Computed values

formula  symmetry  case  method  atomic volume [Å3/atom]  experiment
InGa$_{3}$P$_{2}$Sb$_{2}$  Pm, monoclinic  -3% [100] uniaxial strain  SevenNet-l3i5 (machine-learned potential)  26.0  -
Ti$_{2}$Zr$_{4}$B$_{3}$C  C2, monoclinic  -  PET-OMAD-S (machine-learned potential)  15.1  -
In$_{5}$Al$_{2}$GaN$_{8}$  Cm, monoclinic  -  MS0  13.7  -
RbHI$_{2}$  I4/mcm, tetragonal  -  r2SCAN  38.2  -
Ba$_{3}$CoO$_{6}$  C2/m, monoclinic  -  SevenNet-0 (machine-learned potential)  16.4  -
TaZnGa2  P4/mmm  -  MS1  15.2  -
CdZn3Se2Te2  Pm  -  AM05  27.4  -
Rh$_{2}$ZnIn  P4/mmm, tetragonal  ε$_{biax}$ = -1% in the (110) plane  r2SCAN  14.7  -
ZrGeO4  I41/a  -  PET-OMat-S (machine-learned potential)  10.8  volume = 10.41 Å³/atom (diffraction)
In$_{2}$VAsO$_{8}$  Amm2, orthorhombic  -  PBEsol  13.4  -
Zn$_{4}$Bi$_{2}$IBr  I-4, tetragonal  -  r2SCAN  31.3  -
BaHgZn$_{2}$Ga  Imm2, orthorhombic  at a pressure of 2 GPa  r2SCAN+SOC  22.5  -
Mo$_{3}$S$_{3}$Se$_{2}$Te  Cm, monoclinic  ε$_{biax}$ = -0.75% in the (001) plane  HSE06+D3(BJ)  18.3  -
sodium niobium oxide  P4mm, tetragonal  -  AM05  12.5  NaNbO3 (Pbcm): volume = 11.92 Å³/atom (diffraction)
HgCd3O4  Pmmm  -  HSE06  13.3  -
Ca$_{2}$Y$_{6}$Ga$_{3}$Si  I4mm, tetragonal  -  HSE06  27.7  -
AgCd2AlTe4  I-42m  at 1.5 GPa  LDA  30.0  -
Ge$_{3}$Ga$_{3}$Sb$_{3}$SeS$_{2}$  P31m, trigonal  +1% [11-20] uniaxial strain  rVV10  27.2  -
Ca$_{3}$MgCu$_{2}$  P4/mmm, tetragonal  ε$_{biax}$ = +1% in the (100) plane  r2SCAN+D3(BJ)  24.6  -
Rb$_{2}$KTeH  P4/mmm, tetragonal  -  WC  32.6  -
α-cristobalite germanium oxide  P4$_{1}$2$_{1}$2, tetragonal  -  WC  15.1  GeO2 (P42/mnm): volume = 9.26 Å³/atom (diffraction)
Ga$_{5}$AsSb$_{4}$  R3m, rhombohedral  -  HSE06  27.7  -
SnGe  Pmna, orthorhombic  -1% [010] uniaxial strain  r2SCAN+D3(BJ)  28.1  -
Hg$_{4}$SSe$_{2}$Te  I-42m, tetragonal  -  r2SCAN  30.0  -